At the HSE06 level, the (010) surface plane of scandium gallium aluminum nitride ScGaAlN3 (Imm2) (slab thickness = 4.4 Å) shows a calculated smallest direct gap of 2.987 eV.

As measured, LiZnP (F-43m) has a volume of 16.08 Å³/atom (diffraction). At the PET-OMAD-S (machine-learned potential) level, LiZnP (F-43m) shows a volume of 15.2 Å³ per atom.